We ran r2SCAN meta-GGA on hexagonal vanadium monoselenide [P63/mmc, #194] ((10-10) biaxial strain, ε = +2.4%) (remark: not the ground state) and found that its volume is 19.8 Å³/atom. When unstrained VSe (P63/mmc) is measured, the volume is 16.59 Å³/atom (diffraction).

When tetragonal manganese distannide [I4/mcm, #140] (ε_biax = +2.4% in the (110) plane, all other strains zero) is calculated with optB88-vdW, the computed band gap is 0.00 eV.

We ran PET-OMat-S (machine-learned potential) on cubic NbMoRuCu [F-43m, #216] (remark: without LO-TO splitting) and found that its highest zone-center phonon frequency is 194 cm-1.

When tetragonal CrPt2Cd [P4/mmm, #123] is calculated with TASK, the density of states within about 0.4 eV of the Fermi level is 0.680 states/eV per atom and the largest spin moment on one atom is 3.551 μB.